DFT results

AgRbP (P6<sub>3</sub>/mmc) | r2SCAN+rVV10 | volume 27 Å3/atom
CsYO2 (R-3m) | DFT (PBE) | volume 19 Å3/atom
SiH<sub>4</sub>F<sub>2</sub>·H<sub>2</sub>O (P2<sub>1</sub>) | r2SCAN+D4 | volume 12 Å3/atom
Na<sub>2</sub>CdC<sub>2</sub>O<sub>6</sub> (R-3) | r2SCAN meta-GGA | volume 12 Å3/atom
Pd<sub>2</sub>Zr (P3<sub>1</sub>12), spin polarization neglected | DFT (PBE) | volume 17 Å3/atom
rhenium sulfide selenide (ReSeS) (F-43m) | r2SCAN+rVV10 | volume 19 Å3/atom
MnFe2O3(OH)3 (Pmn21) | r2SCAN+U | volume 8 Å3/atom
Sc5Pt3C (P63/mcm) | r2SCAN meta-GGA | volume 18 Å3/atom
Cd<sub>2</sub>BiI<sub>7</sub> (R-3) | r2SCAN+rVV10 | volume 44 Å3/atom
triclinic TiNbI5 (No. 2) | r2SCAN+D4 | volume 33 Å3/atom
lithium osmate (LiOsO<sub>3</sub>) (C2/m) | r2SCAN meta-GGA | volume 11 Å3/atom
mercuric fluoride (HgF<sub>2</sub>) (Pnma) | r2SCAN meta-GGA | volume 13 Å3/atom; vs experiment: HgF2 (Fm-3m): volume = 14.17 Å³/atom (diffraction)
Ru<sub>4</sub>CaP<sub>4</sub> (Cmmm) | r2SCAN+rVV10 | volume 17 Å3/atom
IrPdF<sub>8</sub> (Imm2) | DFT (PBE) | volume 14 Å3/atom
CsMnWCl7 (P42/mmc) | r2SCAN+rVV10 | volume 26 Å3/atom
GaLi<sub>7</sub>Si<sub>2</sub> (R-3m) | r2SCAN meta-GGA | volume 15 Å3/atom
NiCuTe<sub>2</sub>O<sub>8</sub> (P2<sub>1</sub>/c) | r2SCAN meta-GGA | volume 11 Å3/atom
NiZn<sub>3</sub>O<sub>4</sub> (Pm-3m) | r2SCAN+U | volume 10 Å3/atom
Cr<sub>2</sub>CeB<sub>6</sub> (Immm), spin polarization neglected | DFT (PBE) | volume 9 Å3/atom; vs experiment: Cr2CeB6 (Immm): volume = 9.40 Å³/atom (diffraction)
ScSeI (Pmmn) | r2SCAN+rVV10 | volume 31 Å3/atom
potassium calcium bromide (KCaBr<sub>3</sub>) (Pm-3m) | r2SCAN meta-GGA | volume 36 Å3/atom
Cs2LiAlI6 (Fm-3m) | r2SCAN+rVV10 | volume 38 Å3/atom
cesium tetrachloromanganate(II) (Cs<sub>2</sub>MnCl<sub>4</sub>) (I4/mmm) | r2SCAN+U+rVV10 | volume 31 Å3/atom
PtNi (R-3m) | DFT (PBE) | volume 14 Å3/atom